Formula & Symmetry & Case & expt. & Theory & Result \\
\hline
Ga3Al5PAs7 & Pm & -0.8% uniaxial strain along [001] & - & HSE06 & calculated lowest direct bandgap 1.907 eV; strain energy 0.673 meV per atom; axial stress under uniaxial loading (tensile positive) -1.128 GPa \\
Kr (krypton) & R$\bar{3}$m, rhombohedral & - & Kr (Fm-3m): band gap = 11.59 eV & LDA (VWN) & calculated lowest direct bandgap 6.796 eV \\